{"formula": "trigonal Sc₃InAl₂N₆", "sg": "P-3m1", "xc": "DFT (PBEsol)", "static dielectric constant": 34.7}
{"formula": "rhombohedral CsBiS₂", "sg": "R-3m", "xc": "DFT (PBEsol)", "static dielectric constant": 36.4}
{"formula": "tetragonal Mg₂SnSiN₄", "sg": "I-4", "xc": "DFT (PBEsol)", "static dielectric constant": 9.5}
{"formula": "monoclinic Na₃LiSr₂O₄", "sg": "Cm", "case": "(100) in-plane biaxial strain of -1%", "xc": "r2SCAN meta-GGA", "static dielectric constant": 11.0}
{"formula": "hexagonal CsLiS", "sg": "P-6m2", "xc": "DFT (PBEsol)", "static dielectric constant": 9.2}
{"formula": "chalcopyrite AgAlS₂", "case": "P = 1.5 GPa", "xc": "r2SCAN meta-GGA", "static dielectric constant": 7.5}
{"formula": "tetragonal Li₂ZnGeSe₄", "sg": "I-42m", "xc": "r2SCAN meta-GGA", "static dielectric constant": 8.3}
{"formula": "rhombohedral KZn₂BO₃Cl₂", "sg": "R32", "xc": "r2SCAN+D3(BJ)-ATM", "static dielectric constant": 4.9}
{"formula": "CuBTeSe", "sg": "Cc", "xc": "PBEsol+U", "static dielectric constant": 10.6}
{"formula": "tetragonal Na₃PO₄", "sg": "I-42m", "xc": "DFT (PBEsol)", "static dielectric constant": 5.1}
{"formula": "monoclinic Cs₂WO₂F₄", "sg": "C2/m", "xc": "r2SCAN+D3(BJ)-ATM", "static dielectric constant": 11.2}
{"formula": "hexagonal CaHOBr", "sg": "P6₃mc", "case": "constrained to the SrHOBr lattice", "xc": "r2SCAN meta-GGA", "static dielectric constant": 9.2}
{"formula": "Al4NP2As", "sg": "Pmm2", "case": "+1% uniaxial strain along [001]", "xc": "DFT (PBEsol)", "remark": "doubtful", "static dielectric constant": 13.0}
{"formula": "rhombohedral Sr₄SnSe₅", "sg": "R-3m", "xc": "DFT (PBEsol)", "static dielectric constant": 21.5}
{"formula": "GaP", "sg": "P42/mnm", "experimental value": "GaP (zincblende, F-43m): static permittivity 11.1 (300 K)", "xc": "DFT (PBEsol)", "remark": "doubtful", "static dielectric constant": 11.9}
{"formula": "tetragonal ZnHfN₂", "sg": "I-42d", "case": "(001) biaxial strain, ε∥ = +2.4%, ε⊥ = 0", "xc": "r2SCAN meta-GGA", "static dielectric constant": 12.2}
{"formula": "K2Ba2BiSb", "sg": "P-4m2", "case": "1 + 1 superlattice", "xc": "r2SCAN meta-GGA", "static dielectric constant": 9.2}
{"formula": "tetragonal Cd₄ZnTe₅", "sg": "I-4m2", "xc": "DFT (PBEsol)", "remark": "doubtful", "static dielectric constant": 12.0}
{"formula": "tetragonal Rb₂KTeH", "sg": "P4/mmm", "xc": "DFT (PBEsol)", "static dielectric constant": 12.9}
{"formula": "rhombohedral Ca₃Al₂Se₆", "sg": "R3", "xc": "r2SCAN meta-GGA", "static dielectric constant": 8.8}
{"formula": "antiferroelectric NaCN", "sg": "Pmmn", "experimental value": "NaCN (Fm-3m): static permittivity 7.55", "xc": "DFT (PBEsol)", "static dielectric constant": 6.3}
{"formula": "orthorhombic Ba₃Ti₂O₇", "sg": "Fmm2", "case": "-0.75% uniaxial strain parallel to [010]", "xc": "DFT (PBEsol)", "static dielectric constant": 47.0}
{"formula": "tetragonal Mg₄SSe₂Te", "sg": "P-4m2", "case": "+0.8% uniaxial strain parallel to [110]", "xc": "r2SCAN meta-GGA", "static dielectric constant": 6.9}
{"formula": "monoclinic InMoO₄F", "sg": "C2/m", "case": "P = 6 GPa", "xc": "r2SCAN meta-GGA", "static dielectric constant": 7.3}
{"formula": "tetragonal Li₂AgSbS₄", "sg": "I-42m", "case": "constrained to the Li₂AgAsS₄ lattice", "xc": "r2SCAN meta-GGA", "static dielectric constant": 7.8}
{"formula": "triclinic MoWO₆", "sg": "P-1", "xc": "DFT (PBEsol)", "static dielectric constant": 29.5}
{"formula": "BaCaS2O8", "sg": "R-3", "xc": "DFT (PBEsol)", "static dielectric constant": 8.6}
{"formula": "CrVO4-type GaPO₄", "sg": "Cmcm", "experimental value": "GaPO4 (P3121): static permittivity 6.2 (single crystal, in the basal plane, 293 K, dielectric measurement at 50 kHz)", "xc": "r2SCAN meta-GGA", "static dielectric constant": 9.9}
{"formula": "triclinic Ba₆In₄AsP₇", "sg": "P1", "xc": "r2SCAN meta-GGA", "static dielectric constant": 18.8}
{"formula": "orthorhombic Ca₂ZnO₃", "sg": "Cmc2₁", "xc": "DFT (PBEsol)", "static dielectric constant": 10.3}
{"formula": "rhombohedral KBiSSe", "sg": "R3m", "xc": "DFT (PBEsol)", "static dielectric constant": 32.5}
{"formula": "monoclinic Li₂TeS", "sg": "Cm", "xc": "DFT (PBEsol)", "remark": "doubtful: it relaxed to a cell whose proportions differ from the given one's by over 8%", "static dielectric constant": 18.2}